DFT results

GeBi2Te4 (space group R-3m), isolated sheet, 2-layer-thick film
functional: HSE03
ionisation energy: 5.10 eV

InGaSe2 (space group Cm), isolated sheet, thickness 1 layer
functional: HSE06@PBE
remark: doubtful
ionisation energy: 6.32 eV

Cu3TaSe4 (space group P-43m)
functional: PBE
E_form: -0.52 eV per atom

CrB (space group Cmcm), (001)-oriented surface, 5.8-Å-thick slab
functional: LDA
remark: doubtful: it includes the strain energy of another functional's geometry
surface energy: 4.54 J/m²

LiBO2 (space group P21/c)
functional: PBEsol
calculated largest spacing between adjacent energy levels near the Fermi level: 5.519 eV
calculated HOMO-LUMO gap: 5.519 eV
experiment: optical gap = 7.56 eV (vacuum-UV transmission cutoff)

HfWS2Se2 (space group P3m1), v_{Se}^{0} defect (next to 3 Hf), 24 atoms per supercell, pure elements as reference
functional: optB88-vdW
remark: doubtful: it includes the strain energy of another functional's geometry
defect formation energy: 2.00 eV

monoclinic HfO2, (010)-oriented surface, 10.3-Å-thick slab
functional: HSE06@PBE
electron affinity: 1.51 eV
experiment: HfO2 (phase not stated): electron affinity = 2.5 eV

naquite (FeSi)
functional: r2SCAN
calculated E_g: 0.32 eV
experiment: band gap = 0.06 eV (cubic, approximate, below 100 K; gap closes at higher temperature)

B2S2Te (space group I41md), Sb_{S} defect, 1 out of 12
functional: PBE
remark: doubtful
total spin magnetic moment of the cell: 0.337 Bohr magnetons
largest local spin magnetic moment μ_spin: 0.049 Bohr magnetons

TiNiGe (space group Pnma), (001) surface, 10.5 Å film
functional: LDA
surface energy: 2.78 J/m²

In3GaN4 (space group Pm)
functional: PBE
cell volume per atom: 14.9 Å³ per atom

RbKSn2O3 (space group R-3m)
functional: PBE
bulk modulus B_0: 26 GPa

Mg2CdZnS4 (space group Pm)
functional: MACE-MPA-0 (machine-learned potential)
bulk modulus B_0: 57 GPa

HfZr3O8 (space group Pmm2), vanadium replacing zirconium (site 1 of 2), 1 out of 6
functional: PBEsol
unit cell dimension a: 3.499 Å
b: 7.239 Å
length of lattice vector c: 5.187 Å
average distance from the impurity site to the 4 nearest atoms: 1.853 Å
ΔV/V (per-atom volumes): -0.630 %

CoSBr (space group Pmmn)
functional: vdW-DF-cx
density of electronic states g(E) within roughly 0.2 eV on either side of the Fermi level: 0.261 states/eV per atom

BaPtAs (space group P213)
functional: PBE
unit cell dimension a: 6.822 Å
ρ: 8.520 g/cc
average distance from each atom to its closest neighbor: 2.757 Å
min. internuclear distance: 2.472 Å
experiment: a = 6.716 Å (SrSi2-type derivative)

HfTiN2 (space group Pmmn)
functional: PBE
density of electronic states g(E) within roughly 0.4 eV on either side of the Fermi level: 0.348 states/eV per atom

W3MoSi8 (space group Cmmm), (010)-oriented surface, 7.8-Å-thick slab
functional: MACE-MPA-0 (machine-learned potential)
surface energy: 2.30 J/m²

WMoSTe3 (space group P3m1), v_{Te}^{0} defect (site 2 of 3), 24 atoms per supercell, pure elements as reference
functional: PBE
remark: doubtful: it includes the strain energy of another functional's geometry
defect formation energy: 2.00 eV

HfPtS4 (space group P2/m)
functional: LDA
calculated E_g: 0.56 eV

CuPt-ordered Ga2AsSb, (11-20)-oriented surface, 6.3-Å-thick slab
functional: PBEsol
workfunction: 4.81 eV

Al5Sb3PAs (space group P1)
functional: MACE-MPA-0 (machine-learned potential)
bulk modulus B_0: 61 GPa

In3Al3As5P (space group Cm)
functional: r2SCAN+D3(BJ)
remark: doubtful: it includes the strain energy of another functional's geometry
E_form: -0.48 eV per atom

Ga2S2Te (space group I41md), Pb_{Ga} defect, 1 out of 12
functional: rVV10
total spin magnetic moment of the cell: 0.991 Bohr magnetons
largest local spin magnetic moment μ_spin: 0.219 Bohr magnetons

Mg6SeTe5 (space group P-3m1), (10-10) surface, 7.1 Å film
functional: PBEsol
average distance from each atom to its closest neighbor: 2.660 Å
slab thickness d between the centres of the outermost atoms: 6.091 Å
min. internuclear distance: 2.456 Å

2H-WSSe, isolated sheet, 3-layer-thick film
functional: LDA
remark: doubtful
electron affinity: 3.32 eV

In2TeSe (space group R3m)
functional: r2SCAN+D4
m_h* (harmonic average over directions): 0.212 m_0

WMoTe4 (space group Cm), isolated sheet, 3-layer-thick film
functional: r2SCAN+rVV10
remark: doubtful
ionisation energy: 4.98 eV

PtNiGeSi (space group P21/m)
functional: PBEsol
remark: doubtful: it includes the strain energy of another functional's geometry
E_form: -0.55 eV per atom

Heusler MnCo2Si (space group Fm-3m)
functional: PBEsol
unit cell dimension a: 5.559 Å
experiment: a = 5.64 Å (L2_1 Heusler, powder X-ray diffraction)

Mg6S2Se3Te (space group P3m1), v_{Mg}^{0} defect (next to 3 Se and 1 Te), calculated in a cell of 48 atoms
functional: LAK
remark: doubtful: the moment doesn't fit the electron count, so bands are partly filled on this k-mesh
total spin magnetic moment of the cell: 1.556 Bohr magnetons
largest local spin magnetic moment μ_spin: 0.233 Bohr magnetons

YLuB4C4 (space group P4/m)
functional: LDA
E_form: -0.49 eV per atom